formula, space group, system, functional, remark, maximum zone-center phonon frequency (no LO-TO splitting) [cm-1], observed
SnBi2Sb2Te7, P-3m1, at 1 GPa, PET-OMat-S+D3(BJ) (machine-learned potential), without LO-TO splitting, 160, -
ScYOsMg, F-43m, -, PET-MAD-S 1.6 (machine-learned potential), without LO-TO splitting, 293, -
Sc2CS, R3m, -, PET-MAD-S 1.6 (machine-learned potential), without LO-TO splitting, 655, -
Zn5Se2Te3, I-4m2, -, DFT (PBEsol), without LO-TO splitting, 220, -
Au3AsSe3, R3c, -, SevenNet-l3i5+D3(BJ) (machine-learned potential), without LO-TO splitting, 240, -
W2MoSi6, C222, "+2.4% biaxial strain in the (100) plane, other dimensions held", PET-OMAD-S (machine-learned potential), without LO-TO splitting, 378, -
PbZnH4, P4/mmm, -, DFT (PBEsol), doubtful: it relaxed to a cell whose proportions differ from the given one's by over 8%; without LO-TO splitting, 852, -
CuSbBr4, P2/m, -, MACE-MPA-0+D3(BJ) (machine-learned potential), without LO-TO splitting, 183, -
MgZnO2, P4/mmm, "-2.25% biaxial strain in the (100) plane, other dimensions held", DFT (PBE), without LO-TO splitting, 532, -
InGaN2, P3m1, -, PET-MAD-S 1.6 (machine-learned potential), without LO-TO splitting, 659, -
antiperovskite Lu3InN, Pm-3m, -, SevenNet-l3i5 (machine-learned potential), without LO-TO splitting, 322, -
WMoN2, Pmm2, -, DFT (PBEsol), without LO-TO splitting, 588, -
titanium monosilicide, Cmmm, +1% uniaxial strain along [001], PET-OMat-S (machine-learned potential), without LO-TO splitting, 361, -
GaIn2As2Sb, P3m1, -, PET-OMAD-S (machine-learned potential), without LO-TO splitting, 236, -
normal spinel magnesium orthostannate, Fd-3m, -, DFT (PBE), without LO-TO splitting, 677, -
Ga7P4As3, R3, -, GFN1-xTB (tight binding), without LO-TO splitting, 327, -
cubic strontium fluoride, Fm-3m, -, rSCAN, doubtful; without LO-TO splitting, 292, "highest zone-centre phonon = 383 cm⁻¹ (fluorite, 300 K)"
InGaAlSb3, Cm, -, PET-MAD-S 1.6 (machine-learned potential), without LO-TO splitting, 307, -
4H-silicon carbide, -, -2.4% biaxial strain in the (0001) plane, DFT (PBEsol), without LO-TO splitting, 932, "unstrained SiC (3C (zinc blende), F-43m): highest zone-centre phonon = 797.5 cm⁻¹ (292 K, FTIR reflectance)"
AlNbC2, P63mc, -, PET-OMat-S (machine-learned potential), without LO-TO splitting, 779, -
SnSi4C5, R3m, -, GFN1-xTB (tight binding), without LO-TO splitting, 862, -
In5P2As3, Imm2, -, PET-MAD-S 1.6 (machine-learned potential), without LO-TO splitting, 314, -
BaPbH6, R-3m, -, WC, without LO-TO splitting, 1369, -
rutile-type zirconia, -, +1.2% biaxial strain in the (001) plane, PET-MAD-S 1.6 (machine-learned potential), without LO-TO splitting, 754, "unstrained ZrO2 (monoclinic, P21/c): highest zone-centre phonon = 757 cm⁻¹ (highest Raman-active mode, Raman spectroscopy)"
gallium, Cmce, -0.5% biaxial strain in the (100) plane, SevenNet-0 (machine-learned potential), doubtful: it relaxed to a cell whose proportions differ from the given one's by over 8%; without LO-TO splitting, 185, unstrained Ga (Cmce): highest zone-centre phonon = 246 cm⁻¹ (Raman scattering)
B2 LaMg, Pm-3m, +0.5% biaxial strain in the (110) plane, PET-OMAD-S (machine-learned potential), without LO-TO splitting, 193, -
CaH12O6Br2, P321, +1% uniaxial strain along [0001], DFT (PBEsol), without LO-TO splitting, 3514, -
Rh2O3(III)-type indium oxide, -, +0.75% shear strain between [100] and [001], DFT (PBEsol), without LO-TO splitting, 595, "unstrained In2O3 (cubic bixbyite, Ia-3): highest zone-centre phonon = 628 cm⁻¹ (powder, 300 K, Raman scattering)"
TaWN2, Pmm2, -, MACE-MPA-0 (machine-learned potential), without LO-TO splitting, 525, -
merenskyite (palladium ditelluride), -, at 2 GPa, r2SCAN meta-GGA, without LO-TO splitting, 183, -
Zn2SeS, P-4m2, +1% biaxial strain in the (001) plane, DFT (PBE), without LO-TO splitting, 294, -
WMoTe4, -, "ultrathin sheet, +2.4% biaxial strain in its plane", r2SCAN meta-GGA, without LO-TO splitting, 277, -